Computed values

Q: What does DFT-PBEsol give for Zr$_2$HfN$_3$ in P$\bar{3}$m1?
A: The a-axis length is 3.203 Å and the c-axis lattice parameter is 7.866 Å.

Task: estimate the vdW-DF result for the (100) surface of RuNiGeSi in P21 (4.7 Å film).
Answer: work function 4.27 eV

Q: What does DFT (LDA) give for a (100)-oriented CuLaSrO$_4$ surface in I4mm (5.7 Å film)?
A: The work function is 4.66 eV.

Task: estimate the PBEsol+D3(BJ) result for the neutral point defect v$_{P}$ in LiPSe$_2$ in Cc (under +2.4% of biaxial strain in the (100) plane (on the ordered crystal's own axes), 32-atom cell, from the pure elements) (remark: doubtful: it includes the strain energy of another functional's geometry).
Answer: ΔE$_f$ 1.35 eV

Q: What does DFT-PBEsol give for a (0001)-oriented Ni$_3$Hf surface in R$\bar{3}$m (6.3 Å film)?
A: The work function is 4.70 eV.

Q: What does r2SCAN+rVV10 give for the (11$\bar{2}$0) face of barium hafnium sulfide (BaHfS$_3$) in P3m1 (8.9 Å film) (remark: doubtful: it includes the strain energy of another functional's geometry)?
A: The γ$_{surf}$ is 0.14 J/m^2.

Q: What does MACE-MPA-0 (machine-learned potential) give for Zn$_5$CdS$_3$Se$_3$ in P3m1?
A: The elastic constant C$_{44}$ is 19.17 GPa and the isotropic Poisson ratio (VRH) is 0.314.

Task: estimate the DFT-PBE result for Li$_2$GeSe$_2$S in Cc.
Answer: average volume per atom 23.0 Å3/atom

Task: estimate the rev-vdW-DF2 result for GeSb$_2$Se$_4$ in R3m.
Answer: average volume per atom 26.0 Å3/atom

Task: estimate the PBE+D3(BJ) result for ZnSiCS in R3m.
Answer: a-axis length 3.472 Å, c-axis lattice parameter 17.71 Å, ρ$_{calc}$ 3.704 g/cc, average nearest-neighbour interatomic distance 1.953 Å and mean layer spacing 5.904 Å

Task: estimate the DFT-PBEsol result for AlFe$_2$B$_2$ MAB phase.
Answer: density of states N(E) averaged over approximately E$_F$ ± 0.2 eV 0.507 states/eV per atom, spin polarisation near the Fermi level -10.55 % and maximum local spin moment 1.208 μ_B
In the lab, it shows an ordered moment of 1.22 μB (for Fe, 5 K, SQUID saturation magnetization per Fe atom).

Task: estimate the DFT-r2SCAN result for wurtzite cadmium oxide in P6$_3$mc.
Answer: average volume per atom 16.5 Å3/atom
In experiments on CdO (Fm-3m), the volume is 12.95 Å³/atom (diffraction).

Q: What does WC give for the (11-20) surface of Ga2AlNP2 in P3m1 (7.3 Å film)?
A: The EA is 4.04 eV.

Q: What does DFT-PBEsol give for a (100)-oriented Au$_2$Ti surface in I4/mmm (6.8 Å film)?
A: The γ$_{surf}$ is 2.03 J/m^2.

Q: What does DFT-PBE give for half-Heusler SnPtZr?
A: The calculated smallest direct gap is 1.595 eV.

Task: estimate the WC result for a (110)-oriented RuWTa$_2$ surface in P4/mmm (11.2 Å film) (remark: doubtful: it includes the strain energy of another functional's geometry).
Answer: γ$_{surf}$ 3.19 J/m^2